Calculated properties

compound & symmetry & system & functional & bulk modulus [GPa] & measured \\
\hline
Fe1 Ir3 & P6$_3$/mmc & - & r2SCAN & 306 & - \\
Au1 S1 & C2/m & no spin & r2SCAN+rVV10 & 34 & - \\
Mg3 O4 Zn1 & P$\bar{6}$m2 & - & r2SCAN & 143 & - \\
Co1 K2 P1 & Amm2 & - & PBEsol & 24 & - \\
SrCa(CO3)2 & R-3 & - & r2SCAN & 75 & - \\
Cu1 In1 O3 & Pnma & - & r2SCAN+U & 190 & - \\
Sc5CoSn3 & P63/mcm & - & r2SCAN & 79 & - \\
Fe2 Ta1 Ti1 & Fm$\bar{3}$m & - & r2SCAN & 172 & - \\
B2 Ni1 Os4 Sc2 W1 & P4/mbm & - & PBEsol & 280 & - \\
zincblende MgS & - & - & r2SCAN & 60 & MgS (Fm-3m): bulk modulus = 78.9 GPa (powder, high-pressure equation of state) \\
Co1 Hg2 Mg1 Te4 & I$\bar{4}$2m & - & r2SCAN+rVV10 & 44 & - \\
Ag6 Mg1 Mo10 O33 & P1 & - & r2SCAN+U & 50 & - \\
Fe3 N1 S2 & Cmc2$_1$ & - & r2SCAN & 91 & - \\
half-Heusler ScNiSb & F$\bar{4}$3m & - & r2SCAN & 113 & - \\
Nb1 Ni2 Pd9 & P$\bar{3}$m1 & - & r2SCAN & 187 & - \\
Mo2 N5 Ti2 Zr1 & R$\bar{3}$m & - & r2SCAN & 303 & - \\
Al6 B1 Ni4 O18 & Pm & - & r2SCAN & 186 & - \\
Ag2 At4 Cd1 & I$\bar{4}$2m & - & r2SCAN+rVV10 & 18 & - \\
C16 Cr1 Hf12 Zr3 & Im$\bar{3}$m & - & r2SCAN & 237 & - \\
MnPtO3 & R3c & - & r2SCAN+U & 197 & - \\
Co1 Si2 Y1 & P2$_1$/m & - & r2SCAN & 133 & - \\
MnNH·NH3 & No. 14 & - & r2SCAN+U+rVV10 & 21 & - \\
Ti4O4N & I4/m & - & r2SCAN & 221 & - \\
Al5 Mn8 V11 & C2/m & - & r2SCAN & 104 & - \\